Computed values

crystal & space group & case & method & remark & result & observed \\
\hline
ZnTiGeO5 & C2/c & - & PBEsol & - & V/N 12.1 A^3/atom & - \\
MgTiIrGa & F$\bar{4}$3m, #216 & - & HSE06 & - & a-axis lattice constant 6.190 Å; crystallographic density D$_x$ 9.357 g/cm³; mean NN distance 2.680 Å & - \\
PNO$_2$F$_6$ & C2/m, #12 & - & r²SCAN+D3(BJ) & - & crystallographic density D$_x$ 2.796 g/cm³; mean NN distance 1.472 Å; lattice parameter β (conventional cell) 91.23 deg; shortest F nearest-neighbour distance 1.611 Å; maximum first-shell bond length around fluorine 1.622 Å & - \\
C2H6Hg & P21/c & at 1 GPa & HSE06+D3 & - & average electron effective mass 0.92 m0 & - \\
Ni2Cu7 & Immm & - & PET-OMat-S (machine-learned potential) & - & E$_{form}$ 0.01 eV atom⁻¹ & - \\
Ni$_2$MnSb & Pm$\bar{3}$m, #221 & biaxially strained by -3.6% in the (001) plane & PBEsol & - & V/N 13.6 A^3/atom & unstrained Ni2MnSb (Fm-3m): volume 13.50 Å³/atom (diffraction) \\
Al2Se3 & Pna21 & -1.6% uniaxial strain along [100] & r²SCAN & - & orientationally averaged effective hole mass (harmonic average) 0.409 m0; E$_{strain}$ 1.682 meV per atom; uniaxial stress σ (positive in tension) -1.412 GPa & - \\
YI3 & - & sheet & r²SCAN & - & average electron effective mass 0.63 m0 & - \\
CSi$_5$ & C222, #21 & - & MS2 & - & calculated electronic band gap 0.19 eV & - \\
BaMgYTaO$_6$ & F$\bar{4}$3m, #216 & - & HSE06 & - & E$_{form}$ -3.04 eV atom⁻¹ & - \\
Cd$_2$Pb$_3$Sn$_3$S$_8$ & Pmm2, #25 & +1.5% strain applied along the [100] axis & r²SCAN0 & - & calculated E$_g$^dir 0.928 eV & - \\
BaPbHgO2Cl2 & Cm & - & PBEsol & doubtful: two programs disagree under PBEsol & orientationally averaged effective hole mass (harmonic average) 2.271 m0 & - \\
AlB2-type TaB$_2$ & P6/mmm, #191 & +3.6% [11$\bar{2}$0] uniaxial strain, lateral dimensions fixed & LDA & - & calculated electronic band gap 0.00 eV & unstrained TaB2 (P6/mmm): band gap 0 eV (metallic, no gap) \\
CuSn$_2$Sb$_3$ & Cc, #9 & - & HSE06 & doubtful: it includes the strain energy of another functional's geometry & E$_{form}$ -0.01 eV atom⁻¹ & - \\
C4H12Br4CuN2 & C2/c & at 6 GPa & r²SCAN+D3(BJ) & - & calculated electronic band gap 0.74 eV & - \\
C$_2$Sb$_2$O$_6$S$_2$ & C2/c, #15 & at 6 gigapascals & r²SCAN+D3(BJ) & - & calculated E$_g$^dir 1.879 eV & - \\